Within r²SCAN, Y₂Co₂Zn (No. 71) is found to have a computed band gap of 0.0 eV.

Within r2SCAN0, Ca₂GeO₄ (calcium orthogermanate) (No. 36) is found to have a computed band gap of 6.5 eV.

Within r2SCAN+rVV10, La₂PdGa₃ (No. 26) is found to have a computed band gap of 0.0 eV.

Within HSE, K₂LiGaAs₂ (No. 64) is found to have a computed band gap of 1.6 eV.

In the lab, CsLaZnTe3 (Cmcm) shows a band gap of 2.12 eV (orthorhombic, approximate). Within DD-r2SCANH with spin-orbit coupling, CsLaZnTe₃ (No. 63) is found to have a computed band gap of 2.5 eV.

Experimentally, SbSiTe3 (R-3) has a band gap of 0.6 eV (powder, optical absorption edge). SbSiTe₃ (No. 148) was studied in HSE, where its computed band gap equals 0.8 eV.

Within HSE, SrCa3Hf4O12 (Pm) is found to have a computed band gap of 6.1 eV.

TlHClF (No. 46) was studied in HSE06+D3, where its computed band gap equals 3.9 eV.

Within HSE, Sr₂AuBi (No. 225) is found to have a computed band gap of 0.7 eV.

Within PBE0, Bi₂SiO₅ (bismuth metasilicate) (No. 36) is found to have a computed band gap of 4.8 eV.

Within HSE, Ba₅Sb₂O₂ (No. 46) is found to have a computed band gap of 1.6 eV.

Ba₂Sc₂O₅ (No. 46) was studied in HSE, where its computed band gap equals 4.3 eV.

GeAs₂S₆ (No. 146) was studied in TASK, where its computed band gap equals 1.3 eV.

Within HSE, CuAuS (No. 63) is found to have a computed band gap of 1.7 eV.

Cu₆TaNbS₈ (No. 115) was studied in HSE, where its computed band gap equals 2.7 eV.

BaCaSn (No. 62) was studied in HSE, where its computed band gap equals 0.6 eV.